Simulation summary

formula	space group	case	functional	remark	result	expt.
Pt2Si	Fmmm	Fe_Pt center, doped at 1 in 16, biaxially strained by +1.2% in the (110) plane	PBEsol	-	density of states within about 0.4 eV of the Fermi level 0.348 states/eV per atom; spin polarisation near the Fermi level -9.50 %; net spin moment of the cell 0.540 μB; largest spin moment on one atom 0.636 μB	-
HfTa3C4	Pm-3m	-	PW91	doubtful	density of states within about 0.4 eV of the Fermi level 0.316 states/eV per atom	-
LiAl	I41/amd	Al_Li^0 center, biaxial ε∥ = -0.75% on (001), 32 atoms/cell	r2SCAN	-	density of states within about 0.4 eV of the Fermi level 0.187 states/eV per atom	-
BaMg4La	F-43m	neutral Mg vacancy, 24-atom cell	PBEsol	-	density of states within about 0.4 eV of the Fermi level 0.993 states/eV per atom	-
HfTiNb2O8	Cm	-	PBE+rVV10L	doubtful	density of states within about 0.4 eV of the Fermi level 0.206 states/eV per atom	-
InAl3C3	P-6m2	neutral C vacancy (4-fold site), 28-atom cell	LAK	-	density of states within about 0.4 eV of the Fermi level 0.155 states/eV per atom	-
C11b WSi2	-	vanadium substitutional on W, dopant: V, 20%	LDA	-	density of states within about 0.4 eV of the Fermi level 0.227 states/eV per atom	-
WNbS3Te	P3m1	As_S center (site 3 of 3), dopant: As, 16.7%	rSCAN	doubtful	density of states within about 0.4 eV of the Fermi level 0.645 states/eV per atom	-
α-ThSi2-type SrSi2	-	O_i^0 center, calculated in a cell of 30 atoms	r2SCAN+rVV10	-	density of states within about 0.4 eV of the Fermi level 0.290 states/eV per atom	-
VHf2NbC4	Pmmm	N_C center (next to 4 Hf and 2 V), dopant: N, 6.25%	SCAN	-	density of states within about 0.4 eV of the Fermi level 0.324 states/eV per atom	-
SbTaS2Se2	P-6m2	I substituting for S, 25% I	PBE+D3(BJ)	-	density of states within about 0.4 eV of the Fermi level 0.554 states/eV per atom	-
YCo4Si	P-6m2	-	PBEsol	-	density of states within about 0.4 eV of the Fermi level 1.152 states/eV per atom; spin polarisation near the Fermi level -54.09 %; largest spin moment on one atom 1.472 μB	YCo4Si (hexagonal CaCu5-type, P6/mmm): ordered moment = 0.56 μB (for Co, 5 K, powder neutron diffraction)
TaNb2MoAl12	Pmmm	-	PBEsol	-	density of states within about 0.4 eV of the Fermi level 0.261 states/eV per atom	-
Hf2Ti5N7	C2/m	-	PBE	-	density of states within about 0.4 eV of the Fermi level 0.398 states/eV per atom	-
TiB	Pnma	-	r2SCAN	-	density of states within about 0.4 eV of the Fermi level 0.488 states/eV per atom	-
ordered Sn0.125Ge0.875	P-43m	V_Sn^0 center, calculated in a cell of 32 atoms	PBE	-	density of states within about 0.4 eV of the Fermi level 0.260 states/eV per atom	-
MnVO4	Pmn21	neutral Mn vacancy, 24-atom cell	PBE	-	density of states within about 0.4 eV of the Fermi level 0.254 states/eV per atom; spin polarisation near the Fermi level 47.00 %; net spin moment of the cell 8.999 μB; largest spin moment on one atom 2.297 μB	-
W2MoGe2Si4	Fmm2	-	optB88-vdW	-	density of states within about 0.4 eV of the Fermi level 0.168 states/eV per atom	-
RbBiO3	Pm-3m	-	revPBE	-	density of states within about 0.4 eV of the Fermi level 0.389 states/eV per atom	-
C54 TiSi2	Fddd	Sn_Si center, doped with 6.25% tin and biaxially strained by -3% in the (010) plane	r2SCAN	-	density of states within about 0.4 eV of the Fermi level 0.322 states/eV per atom	-
TiSi	Cmmm	neutral Si-on-Ti antisite, 32-atom cell	LDA	-	density of states within about 0.4 eV of the Fermi level 0.627 states/eV per atom	-
Pt3In5Al	P3m1	neutral In vacancy (site 2 of 5), 36-atom cell	PBEsol	-	density of states within about 0.4 eV of the Fermi level 0.397 states/eV per atom	-
Sr3Zn6As2PSb3	P31m	-	revPBE	-	density of states within about 0.4 eV of the Fermi level 0.050 states/eV per atom; energy of mixing from SrZn2AsSb and SrZn2PSb in the P3m1 structure -0.382 meV/atom	-
CuAl2SiN4	P-6m2	-	PBE	-	density of states within about 0.4 eV of the Fermi level 0.174 states/eV per atom	-
Hf5CN4	R-3m	-	r2SCAN	doubtful	density of states within about 0.4 eV of the Fermi level 0.248 states/eV per atom	-
rock-salt YSe	-	-	PBEsol	-	density of states within about 0.4 eV of the Fermi level 0.512 states/eV per atom	-
Zr2NbMoN4	Pmm2	-	optB86b-vdW	-	density of states within about 0.4 eV of the Fermi level 0.383 states/eV per atom	-
marcasite FeTe2	-	Sb_Te center, 1 out of 16	rSCAN	-	density of states within about 0.4 eV of the Fermi level 0.217 states/eV per atom	-
rock-salt VC	-	P_C center, 1 out of 16	optB88-vdW	-	density of states within about 0.4 eV of the Fermi level 0.530 states/eV per atom	-
WVO4	Cmmm	-	PBEsol	not the ground state	density of states within about 0.4 eV of the Fermi level 0.528 states/eV per atom; spin polarisation near the Fermi level 22.89 %; largest spin moment on one atom 1.038 μB	-
L10 CuPd	P4/mmm	-	PW91	doubtful	density of states within about 0.4 eV of the Fermi level 0.625 states/eV per atom	-
TiWPd2Si4	P4/mmm	V_W^0 center, calculated in a cell of 32 atoms	PBEsol	-	density of states within about 0.4 eV of the Fermi level 0.469 states/eV per atom	-